DFT results

| compound | symmetry | case | lab value | theory | remark | result |
|---|---|---|---|---|---|---|
| CuGeAsS | R3m, No. 160 | (11$\bar{2}$0) surface, thickness t = 5.7 Å | - | r2SCAN+SOC | doubtful: it includes the strain energy of another functional's geometry | surface energy 0.65 J/m² |
| Ti4RuAlN2 | P-6m2 | (11-20) surface, 4.4 Å film | - | DFT (PBEsol) | - | density of states within about 0.2 eV of the Fermi level 0.769 states/eV per atom |
| CoGe | Pnma, No. 62 | (0 0 1) surface, thickness t = 6.0 Å | bulk CoGe (P213): band gap 0 eV (metallic, no gap) | r2SCAN+rVV10 | - | calculated band gap 0.00 eV |
| ordered Ga$_{0.25}$Al$_{0.75}$P$_{0.25}$As$_{0.75}$ | P3m1, No. 156 | - | - | r2SCAN meta-GGA | - | lattice constant a 3.968 Å; lattice constant c 13.05 Å |
| Zr4CO | P2/m | - | - | DFT (PBEsol) | - | bulk modulus 146 GPa |
| TaHfSi | P4/nmm, No. 129 | - | - | r2SCAN meta-GGA | - | lattice constant a 3.805 Å; lattice constant c 7.339 Å; density 12.12 g/cm³; mean distance to the nearest neighbour 2.718 Å; shortest distance between two atoms 2.690 Å |
| Ba$_2$Si | Pnma, No. 62 | (0 0 1) surface, thickness t = 14.9 Å | - | HSE06 hybrid DFT | - | electron affinity 1.77 eV |
| ordered CdSe$_{0.125}$S$_{0.125}$Te$_{0.75}$ | Pm, No. 6 | - | - | TPSSh | doubtful: it includes the strain energy of another functional's geometry | energy of mixing from Cd4STe3 and Cd4SeTe3 in the R3m structure -0.438 meV/atom |
| Sc$_2$Te$_3$ | R$\bar{3}$c, No. 167 | (0001) surface, thickness t = 13.2 Å | - | HSE06 hybrid DFT | - | surface energy 0.02 J/m² |
| Ca$_5$As$_4$P$_4$ | C2/m, No. 12 | tin-for-arsenic substitution ($\mathrm{Sn_{As}}$), on 1 of 8 sublattice sites | - | r2SCAN50 | doubtful | calculated widest gap near the Fermi level 2.476 eV; calculated gap between filled and empty levels 2.476 eV; net spin moment of the cell 1 μB |
| SnPb$_3$SSe$_3$ | Amm2, No. 38 | neutral tin vacancy ($\mathrm{V_{Sn}}$), cell size N$_{atoms}$ = 32 | - | MS-PBEl | doubtful: the cells may differ in a second way, such as a distortion that only some of them made, so their differences needn't come from the stated change | calculated widest gap near the Fermi level 0.204 eV; calculated gap between filled and empty levels 0.204 eV |
| ordered In$_{0.6}$Ga$_{0.4}$As$_{0.4}$Sb$_{0.6}$ | R3m, No. 160 | germanium-for-arsenic substitution ($\mathrm{Ge_{As}}$) (next to 4 In), on 1 of 8 sublattice sites | - | DFT-LDA | doubtful: it includes the strain energy of another functional's geometry | substitution energy 0.74 eV |
| cubic antiperovskite SnBa$_3$N | - | neutral interstitial tin ($\mathrm{Sn_{i}}$), cell size N$_{atoms}$ = 40 | - | r2SCAN+SOC | - | density of states within about 0.4 eV of the Fermi level 0.779 states/eV per atom |
| WTa$_2$ZrC$_4$ | - | thin film exposing the (11$\bar{2}$0) face, thickness ~8 Å, Hf replacing the outermost Ta atoms | - | MS-PBEl | - | work function 3.23 eV |
| Y$_6$AsN$_2$S$_2$ | C2/m, No. 12 | (1 1 0) surface, thickness t = 5.3 Å | - | r2SCAN meta-GGA | - | mean distance to the nearest neighbour 2.369 Å; distance between the film's outermost nuclei 4.084 Å; shortest distance between two atoms 2.200 Å |
| SnRa$_2$ | Fm$\bar{3}$m, No. 225 | (1 1 1) surface, thickness t = 4.9 Å | - | r2SCAN meta-GGA | - | ionization energy 2.22 eV |
| PdIr$_2$Fe | R$\bar{3}$m, No. 166 | (11$\bar{2}$0) surface, thickness t = 5.4 Å | - | vdW-DF | doubtful: it includes the strain energy of another functional's geometry | surface energy 2.34 J/m² |
| ordered Ga$_{0.4}$Al$_{0.6}$ | R$\bar{3}$m, No. 166 | (10$\bar{1}$1) surface, thickness t = 10.0 Å | - | HSE06 hybrid DFT | - | calculated band gap 0.00 eV |
| PtHf$_2$Ge$_2$ | C2/m, No. 12 | (0 1 0) surface, thickness t = 6.1 Å | - | DFT (PBEsol) | - | work function 4.52 eV |
| Pd$_3$NbZr$_4$ | P4/mmm, No. 123 | (1 1 0) surface, thickness t = 4.8 Å | - | r2SCAN meta-GGA | - | calculated band gap 0.00 eV |
| NiCu$_3$Ca$_8$ | Pm, No. 6 | - | - | BEEF-vdW | doubtful: it includes the strain energy of another functional's geometry | energy of mixing from Ca2Ni and Ca2Cu in the Pnma structure -0.665 meV/atom |
| LaCoPdSb2 | P4/nmm | (110) surface, 6.8 Å film | - | HSE06 hybrid DFT | doubtful: it includes the strain energy of another functional's geometry | surface energy 1.09 J/m² |
| AlTaY | P4/nmm, No. 129 | neutral antisite tantalum on the aluminum sublattice ($\mathrm{Ta_{Al}}$), 24-atom supercell, referenced to the pure elements | - | DFT (PBEsol) | - | formation energy 1.84 eV |
| Ir$_4$ZrMg$_3$ | P4/mmm, No. 123 | neutral magnesium vacancy ($\mathrm{V_{Mg}}$) (site 3 of 3), cell size N$_{atoms}$ = 32 | - | r2SCAN meta-GGA | - | mean outward shift of the defect site's first shell of neighbours -0.043 Å; largest shift of a host atom 0.067 Å |
| CsNaPH | P3m1 | Ge substituting for P, 11.1% Ge | - | HSE03 | - | net spin moment of the cell 1 μB; largest spin moment on one atom 0.275 μB |
| tetragonal rutile VO$_2$ | - | (1 0 1) surface, thickness t = 11.9 Å | bulk VO2 (monoclinic M1, P21/c): band gap 0.6 eV | HSE06 hybrid DFT | - | calculated band gap 0.00 eV |
| MnCaSb$_2$ | P4/nmm, No. 129 | (1 0 1) surface, thickness t = 11.9 Å | - | optB86b-vdW | not the ground state | work function 4.33 eV |
| L12 Ni$_3$Cr | - | - | - | AM05 | - | density of states within about 0.4 eV of the Fermi level 1.292 states/eV per atom; spin polarisation near the Fermi level 65.49 %; largest spin moment on one atom 2.142 μB |
| RbAuSeS2 | C2/c | (010) surface, 12.4 Å film | - | MS0 | doubtful: it includes the strain energy of another functional's geometry | surface energy 0.07 J/m² |
| NbZrHf$_2$N$_4$ | Pmm2, No. 25 | tantalum-for-niobium substitution ($\mathrm{Ta_{Nb}}$), on 1 of 4 sublattice sites | - | HSE03 | - | density of states within about 0.4 eV of the Fermi level 0.286 states/eV per atom |
| TlSe-type InGaTe2 | I4/mcm | Pb substituting for In, 1 in 8 | - | HSE06 hybrid DFT | - | substitution energy 0.39 eV |
| CrInO$_2$ | R$\bar{3}$m, No. 166 | - | - | DFT (PBEsol) | - | transverse speed of sound in a polycrystal 2.978 km/s; elastic Debye temperature 426.2 K |